Simulation summary

ZrNbC₂ [P4/mmm, tetragonal] by PBEsol => B0 278 GPa
Fe4Co3Ni [Im-3m] by PBE => B0 190 GPa
InGa₃Te₄ [P3m1, trigonal] by PET-MAD-S 1.6+D3(BJ) (machine-learned potential) => B0 25 GPa
Hf₄Pt₇Ge₆ [Im3̄m, cubic] by PET-OMat-S (machine-learned potential) => B0 159 GPa
NbSiAs [P4/nmm] by r2SCAN => B0 160 GPa
ZnTe by revPBE+D3(BJ) => B0 52 GPa; vs lab value: bulk modulus 51 GPa (cubic ZnS type, mean cation polyhedral modulus, equals crystal's by symmetry)
B₇N₆P [I4̄m2, tetragonal] by PET-OMAD-S (machine-learned potential) => B0 318 GPa
Pb₂SSe [R3̄m, rhombohedral] by SevenNet-0 (machine-learned potential) => B0 46 GPa
Se [Pmma, orthorhombic] by PET-OMAD-S (machine-learned potential) => B0 56 GPa; vs lab value: Se (P3121): bulk modulus 8.3 GPa (298 K)
epsilon-CoSi by MACE-MPA-0 (machine-learned potential) => B0 254 GPa; vs lab value: bulk modulus 207 GPa
CdZnS2 [P3m1] by PET-OMAD-S (machine-learned potential) => B0 66 GPa
Cd₅SeTe₄ [R3m, rhombohedral] by bond-order (force field) => B0 39 GPa
Ge₄Te₃Se [Pm3̄m, cubic] by SevenNet-0 (machine-learned potential) => B0 62 GPa
Ca3SiS [Imma] by PBEsol => B0 42 GPa
GaAlSb₂ [R3m, rhombohedral] by PBE => B0 47 GPa
In5P3Bi2 [I-4m2] by r2SCAN => B0 52 GPa
Fe₂Pt₃Ni₃ [P4̄m2, tetragonal] by EAM (force field) => B0 195 GPa
GeSnO3 [Pm-3m] by SevenNet-l3i5 (machine-learned potential) => B0 173 GPa
SrAl2Te4 [I422], on the lattice of BaAl2Te4 by rev-vdW-DF2 => B0 20 GPa
ceria (CeO₂) by LDA => B0 206 GPa; vs lab value: bulk modulus 220 GPa (powder, high-pressure synchrotron X-ray diffraction)
AuScO2 [R-3m] by PET-OMat-S (machine-learned potential) => B0 127 GPa
ThPb₃ [Pm3̄m, cubic] by r2SCAN => B0 64 GPa
Ge₃C [P6̄m2, hexagonal] by GFN1-xTB (tight binding) => B0 75 GPa
Ti₂ZrN₃ [P2/m, monoclinic] by PET-MAD-S 1.6 (machine-learned potential) => B0 242 GPa
Rh [Fm-3m] by PBE => B0 254 GPa; vs lab value: bulk modulus 269 GPa
InGa5As6 [P3m1] by r2SCAN => B0 69 GPa
Al₂SnO₅ [Pnma, orthorhombic] by MACE-MPA-0+D3(BJ) (machine-learned potential) => B0 123 GPa
PtSi [F4̄3m, cubic] by PBE => B0 123 GPa
Al₄Te₂SeS [P3m1, trigonal] by MACE-MPA-0+D3(BJ) (machine-learned potential) => B0 31 GPa
Li2NiCuO4 [I-4m2] by PET-OMat-S (machine-learned potential) => B0 121 GPa
InSb by PBEsol => B0 43 GPa; vs lab value: bulk modulus 47 GPa (zincblende)
Zn2Cd2Se3Te [Pmm2] by SevenNet-l3i5 (machine-learned potential) => B0 47 GPa